First-principles data

[r2SCAN] Nb12Rb5O32 (P2/m): formation energy = -2.8 eV per atom
[r2SCAN] V2Sc2C3 (C2/m): volume = 12 Å³ per atom
[r²SCAN+rVV10] Ta32GaSe7 (P4mm): bulk modulus = 107 GPa
[r2SCAN] Cd2Li3SbO6 (Fddd): density = 5.89 g/cm³, energy above competing phases = 28 meV/atom, cohesive energy = 3.94 eV/atom
[r2SCAN] SmOCl (P4/nmm): volume = 18 Å³ per atom [expt.: volume = 17.76 Å³/atom (diffraction)]
[HSE06] AlBe5HgCuTe8 (P-42m): theoretical band gap = 2.0 eV
[HSE06] CuYTe2 (P-3m1): theoretical least direct gap = 1.91 eV
[r2SCAN] Ni2Pt (I4/mmm): formation energy = 0.0 eV per atom
[r²SCAN+rVV10] Hg2Cd2TeSe3 (C2), (001) surface: surface energy = 0.4 J/m²
[r2SCAN] Cu8Ca7BaN8 (I-4m2): bulk modulus = 98 GPa
[r2SCAN] TaTi2Sr2KN6 (P4/nmm): formation energy = -1.4 eV per atom
[r2SCAN] Y2Ta2O5N2 (I41/amd): formation energy = -2.9 eV per atom
[r²SCAN+rVV10] BeCd2Se3 (Cmc2_1): formation energy = -0.8 eV per atom
[r2SCAN] Mo3Si4 (I4/mmm), (103) surface plane: work function = 4.9 eV
[HSE06] Al4LiFrSb2Te4 (I-4m2): theoretical least direct gap = 1.73 eV, theoretical band gap with spin-orbit coupling = 1.53 eV
[r²SCAN+rVV10] cesium arsenide (Cs3As) (P6_3cm): shear modulus = 6 GPa, Young's modulus = 14 GPa
[r2SCAN] Ca26GeS27 (Fm-3m), (100) surface, another cut: surface energy = 0.5 J/m²
[HSE06] Rb2CuMgAlTe4 (C222): theoretical least direct gap = 2.40 eV, theoretical band gap with spin-orbit coupling = 2.21 eV
[r2SCAN] yttrium iridate (Y2Ir2O7) (Fd-3m), (331) surface plane: surface energy = 1.7 J/m²
[r²SCAN+rVV10] Ag2CdGeS4 (Pmn21), (110) surface: surface energy = 0.4 J/m²
[r²SCAN+rVV10] CdScSbTe (P4/mmm): net magnetic moment = 0.0 μB per atom
[r2SCAN] Al3NiHf2 (R-3m): volume = 16 Å³ per atom
[r²SCAN+rVV10] NaPrTe2 (I41/amd): volume = 33 Å³ per atom [expt.: NaPrTe2 (Fd-3m): volume = 33.19 Å³/atom (diffraction)]
[GW (G0W0@r²SCAN)] BaPdSnSe4 (I4/mcm), start: r²SCAN: theoretical band gap = 2.0 eV